With r2SCAN meta-GGA, we obtain for yttrium niobate (YNbO₄) (P2/c) (+2.4% uniaxial strain along [100]) a strain energy Es of 5.341 meV per atom and a uniaxial tensile stress (negative in compression) of 5.890 GPa. Calculations on ScSb₂Se₃SBr (Cm) with DFT (PBEsol) yield a formation energy from the elements of -0.83 eV atom⁻¹. With MACE-MPA-0 (machine-learned potential), we obtain for InRuAs (P-62m) a softest optical mode frequency at q = 0 (negative if unstable) of -59.10 cm-1. Calculations on Mg₃PtAl₃Ge₂ (P-62m) with r2SCAN meta-GGA yield a density of 5.207 g/cm3, an average nearest-neighbour interatomic distance of 2.632 Å, an a of 6.746 Å, a lattice constant c of 3.999 Å and an average of the 12 shortest interatomic distances from the Al site of 2.891 Å. Calculations on L10 ZnPt (P4/mmm) (on the lattice of MnPt) with r2SCAN meta-GGA yield a N(E) within ~0.4 eV of EF of 0.239 states/eV per atom and a highest Gamma-point phonon wavenumber of the calculated cell of 171.7 cm-1. With HSE06 hybrid DFT, we obtain for RhIr4Al5 (P4/mmm) a calculated Eg of 0.00 eV. With HSE06 hybrid DFT, we obtain for Fe₂BiSbO₈ (Immm) (+2.4% uniaxial strain along [100], other dimensions held) (remark: without LO-TO splitting) a highest-frequency Γ mode without LO–TO splitting of 720 cm-1. Calculations on AgGa₂Ge₅ (Fmmm) with DFT (PBEsol) yield a bulk modulus B of 76 GPa. Calculations on Ir₃CuAl₄ (P4/mmm) (on the lattice of Co3CuAl4) with optPBE-vdW yield a N(E) within ~0.2 eV of EF of 0.205 states/eV per atom. With HSE06 hybrid DFT, we obtain for Ga₄In₂N₄SbP (Cm) a N(E) within ~0.4 eV of EF of 0.165 states/eV per atom and a highest Gamma-point phonon wavenumber of the calculated cell of 685.2 cm-1. With HSE06 hybrid DFT, we obtain for AgCuAl₂ (Cmme) (on the lattice of IrCuAl2) a N(E) within ~0.2 eV of EF of 0.249 states/eV per atom. Calculations on 3R-tungsten disulfide (R3m) (+1.2% uniaxial strain along [11-20]) with rev-vdW-DF2 yield a strain energy Es of 1.630 meV per atom and a uniaxial tensile stress (negative in compression) of 2.597 GPa. With r2SCAN meta-GGA, we obtain for CaIn₂Te₄ (Cccm) an electron effective mass of 0.31 m_0. Measurements on MnCo2Sn (Fm-3m) find a volume of 13.57 Å³/atom (diffraction). Calculations on MnCo₂Sn (P4/mmm) with r2SCAN meta-GGA yield a volume of 13.3 A^3/atom. With DFT (PBEsol), we obtain for NbNiAs (P-62m) a volume of 13.9 A^3/atom. Calculations on Cu₂Co (P-3m1) with DFT (PBEsol) yield a density of 9.294 g/cm3, an average nearest-neighbour interatomic distance of 2.403 Å, an a of 3.974 Å, a lattice constant c of 4.860 Å and an average of the 8 shortest interatomic distances from the Cu site of 2.430 Å. Calculations on Pb4CdSTe4 (R-3m) (-0.8% biaxial strain in the (0001) plane) with DD-r2SCANH yield a calculated Eg of 0.79 eV. With r2SCAN meta-GGA, we obtain for WCuAl4 (I4/mmm) a volume of 17.6 A^3/atom. With DFT (PBEsol), we obtain for Be₂Pb₂P₃Sb (C2) a N(E) within ~0.2 eV of EF of 0.086 states/eV per atom, a Hill shear modulus of 35.16 GPa, an E_Hill of 88.93 GPa, a polycrystalline Poisson's ratio ν (Hill average) of 0.264, a longitudinal sound velocity vl (polycrystalline) of 4.268 km/s and an isotropic aggregate VS of 2.415 km/s. Calculations on Fe₇Ni (Im-3m) with DFT-LDA yield a net spin moment of 1.91 Bohr magnetons per atom. Calculations on MgTi2Mo (P4/mmm) with DFT-LDA yield a N(E) within ~0.2 eV of EF of 1.028 states/eV per atom and an average Fermi velocity of 2.712 10⁵ m/s. With DFT-LDA, we obtain for Te (Pm-3m) a N(E) within ~0.2 eV of EF of 0.560 states/eV per atom, an average Fermi velocity of 15.69 10⁵ m/s and a relative total energy (P3121 phase taken as zero) of 16.98 meV per atom. With SCAN, we obtain for dicobalt boride (Co₂B) (I4/mcm) (remark: doubtful: it includes the strain energy of another functional's geometry) a formation energy from the elements of -0.22 eV atom⁻¹. Experimentally, Cs2PdCl4 (P4/mmm) has a volume of 36.76 Å³/atom (diffraction). Calculations on cesium tetrachloropalladate(II) (Cs₂PdCl₄) (P4/mmm) with PET-MAD-S 1.6+D3(BJ) (machine-learned potential) yield a volume of 36.1 A^3/atom. Calculations on CoNiCu (P4mm) with SevenNet-0 (machine-learned potential) (remark: without LO-TO splitting) yield a highest-frequency Γ mode without LO–TO splitting of 258 cm-1. Calculations on In₂NbVO₈ (P2) with HSE06 hybrid DFT yield a calculated Eg of 3.51 eV. With r2SCAN meta-GGA, we obtain for TaNb3V4Al4 (Pmm2) an a of 4.933 Å, a b lattice parameter of 5.130 Å, a lattice constant c of 7.357 Å, a density of 6.880 g/cm3, an average nearest-neighbour interatomic distance of 2.649 Å and a minimum distance from Al to its nearest neighbors of 2.557 Å. As measured, NaH2N (Fddd) has a volume of 11.79 Å³/atom (diffraction). Calculations on NaH₂N (P-42₁m) with rVV10 yield a volume of 9.8 A^3/atom. With PBEsol+DMFT, we obtain for VRh₃ (Pm-3m) a maximum long-time d-shell magnetic moment in the paramagnetic phase of 0.138 μ_B, a maximum instantaneous local moment of a d shell of 1.858 μ_B and a quasiparticle mass renormalization of 1.203. Calculations on MgY₂GeO₆ (R-3) with HSE06 hybrid DFT yield an a of 5.419 Å, a lattice constant c of 12.90 Å, a density of 5.629 g/cm3 and an average nearest-neighbour interatomic distance of 1.966 Å. With HSE06 hybrid DFT, we obtain for ScLiZnAl (F-43m) a N(E) within ~0.2 eV of EF of 0.306 states/eV per atom, an average Fermi velocity of 7.320 10⁵ m/s, a Hill shear modulus of 49.45 GPa, an E_Hill of 120.2 GPa, an elastic modulus C11 of 112.9 GPa and an elastic modulus C12 of 49.20 GPa. With r2SCAN meta-GGA, we obtain for InB₃As₄ (P-4m2) a density of 5.537 g/cm3, an average nearest-neighbour interatomic distance of 2.170 Å, an a of 3.550 Å, a lattice constant c of 10.64 Å and a first-shell ⟨d⟩ at the As site of 2.121 Å.